DFT-LDA run on Ni1 Pt1 (space group I41/amd) finished: mean density of states in a window of roughly ±0.2 eV centred on E_F = 1.631 states/eV per atom, avg. Fermi velocity v_F = 2.370 10⁵ m/s, near-E_F spin polarization = -44.69 %, largest single-site spin moment (m_max) = 0.670 Bohr magnetons; vs experimental value: Ni0.5Pt0.5 (alloy, Fm-3m): ordered moment = 0.28 μB (for Ni, magnetic diffuse neutron scattering)
DFT (PBEsol) run on ordered W0.5Mo0.5 (space group Cmmm), -1.6% uniaxial deformation along [001] finished: mean density of states in a window of roughly ±0.2 eV centred on E_F = 0.542 states/eV per atom, avg. Fermi velocity v_F = 7.595 10⁵ m/s
DFT (PBEsol) run on Cr (space group Im-3m) (remark: doubtful) finished: mean density of states in a window of roughly ±0.2 eV centred on E_F = 0.701 states/eV per atom, avg. Fermi velocity v_F = 5.249 10⁵ m/s
DFT-LDA run on ordered CdSe0.75S0.25 (space group Pm-3m), cell parameters taken from Sn4Se3S (remark: doubtful) finished: mean density of states in a window of roughly ±0.2 eV centred on E_F = 0.236 states/eV per atom
DFT (PBEsol) run on B1 ZrN finished: mean density of states in a window of roughly ±0.2 eV centred on E_F = 0.325 states/eV per atom, avg. Fermi velocity v_F = 10.39 10⁵ m/s
r2SCAN meta-GGA run on Hf1 N5 Nb2 Ti2 (space group R3m), -3% uniaxial deformation along [11-20] finished: mean density of states in a window of roughly ±0.2 eV centred on E_F = 0.371 states/eV per atom, energy difference ΔE with respect to the unstrained lattice = 12.42 meV atom⁻¹, uniaxial stress (tension positive) = -12.23 GPa
LAK run on B2 IrAl (remark: doubtful) finished: mean density of states in a window of roughly ±0.2 eV centred on E_F = 0.194 states/eV per atom
revTPSS run on Au1 Fe2 Ga1 (space group Fm-3m) finished: mean density of states in a window of roughly ±0.2 eV centred on E_F = 0.827 states/eV per atom, avg. Fermi velocity v_F = 3.531 10⁵ m/s, near-E_F spin polarization = -57.97 %, largest single-site spin moment (m_max) = 2.477 Bohr magnetons